## MgCN2 in R-3m
GW (G₀W₀@PBE) results
computed min. direct gap: 6.620 eV

## wurtzite GaAs in P63mc
HSE06@PBE results
computed min. direct gap: 1.241 eV
lab value: GaAs (cubic, F-43m): band gap 1.42 eV (direct)

## zinc-blende ZnSe in F-43m, -1% isotropic strain within the (111) plane
DFT (PBEsol) results
computed min. direct gap: 1.254 eV
lab value: ZnSe (F-43m): band gap 2.7 eV (p-type)

## hexagonal La2O3, P = 7.5 GPa
PBE0@PBE results
computed min. direct gap: 6.493 eV
lab value: La2O3 (C-form, Ia-3): optical gap 5.6 eV (film, onset of strong absorption, UV absorption edge)

## 2H-SnS2 in P-3m1
optB86b-vdW results
computed min. direct gap: 1.644 eV
lab value: smallest direct gap 2.88 eV (CdI2 type, single crystal, forbidden direct transitions, optical absorption)

## β-cristobalite SiO2 in I-42d, ε = +2% along [001], all other strain components zero
GW (G₀W₀@PBE) results
computed min. direct gap: 8.839 eV
lab value: unstrained SiO2 (P42/mnm): optical gap 8.75 eV (single crystal, 290 K, optical absorption threshold)

## antifluorite Na2S, P = 1.5 GPa
PBE+D3(BJ) results
computed min. direct gap: 2.803 eV

## HfSiC2 in P3m1, [1-100] axis strained uniaxially by +3%
DFT (PBEsol) results
computed min. direct gap: 1.590 eV

## rock-salt BaSe in Fm-3m, at 1.5 GPa
GLLB-SC results
computed min. direct gap: 3.908 eV
lab value: BaSe (NaCl structure, Fm-3m) at ambient pressure: smallest direct gap 3.66 eV (2 K, at X)

## rock-salt LiCl in Fm-3m, P = 2.5 GPa
DFT (PBEsol) results
computed min. direct gap: 6.763 eV
lab value: LiCl (NaCl structure, Fm-3m) at ambient pressure: band gap 9.4 eV

## beta-Li3N, [1-100] axis strained uniaxially by -1.5%
WC results
computed min. direct gap: 2.233 eV

## ordered Sn0.25Si0.75 in Fmm2
revTPSS results
remark: doubtful: the gap is so narrow that the bands may be crossed or inverted
computed min. direct gap: 0.314 eV